Calculated properties

A free-standing 2D crystal of ZrSSe was studied in HSEsol, where its calculated energy band gap equals 1.6 eV.

CaSnTi₂O₆ (Pmm2, No. 25) was studied in PBE, where its calculated energy band gap equals 2.1 eV.

Within PBEsol+SOC, PdIrGe (P6₃/mmc, No. 194) (16 GPa) is found to have a calculated energy band gap of 0.0 eV.

Within GW (G0W0 from PBEsol), zirconium(IV) silicate (Cmmm, No. 65) is found to have a calculated energy band gap of 3.2 eV. Measurements on ZrSiO4 (amorphous) find a band gap of 6.0 eV.

Within PBEsol, HfWN2 (P-6m2) (+4.5% biaxial strain in the (0001) plane) is found to have a calculated energy band gap of 0.0 eV.

Ti₆IrAg (Pm-3, No. 200) was studied in revPBE, where its calculated energy band gap equals 0.0 eV.

Within HSE06@PBE, Ba₂Zr₇O₁₆ (R-3, No. 148) is found to have a calculated energy band gap of 5.7 eV.

Within PBE, NbWAsP₃ (Cm, No. 8) ((001) plane strained biaxially by +2.4%, remaining dimensions unchanged) is found to have a calculated energy band gap of 0.0 eV.

zinc(II) chloride (Pnnm, No. 58) was studied in HSE06@PBE, where its calculated energy band gap equals 4.7 eV.

Within HSE06@PBE, rock-salt strontium monoxide (Fm-3m, No. 225) (uniaxial [001] strain of -2%) is found to have a calculated energy band gap of 4.9 eV. Experiment gives unstrained SrO (Fm-3m) a band gap of 5.7 eV.

MoSnS₄ (P2/m, No. 10) was studied in HSE06, where its calculated energy band gap equals 0.0 eV.

Within HSE06, Tl₈C₄Te₂SeS (R3m, No. 160) (biaxial ε∥ = +2%, (11-20) plane) (remark: doubtful: the step to a band edge, which was taken from another method's bands, may not hold here) is found to have a calculated energy band gap of 0.0 eV.

InGa₃N₃Sb (P3m1, No. 156) (biaxial ε∥ = -1.6%, (0001) plane) was studied in LDA, where its calculated energy band gap equals 0.0 eV.

Within PBE, TaMo₂Si₆ (C222, No. 21) is found to have a calculated energy band gap of 0.0 eV.

Within optB86b-vdW, ReAsF (P-6m2, No. 187) (1 GPa) is found to have a calculated energy band gap of 0.0 eV.

PtPdSe₂S₂ (P2₁, No. 4) (uniaxial [100] strain of +1.5%) was studied in LDA (remark: doubtful: it relaxed to a cell whose proportions differ from the given one's by over 8%), where its calculated energy band gap equals 0.0 eV.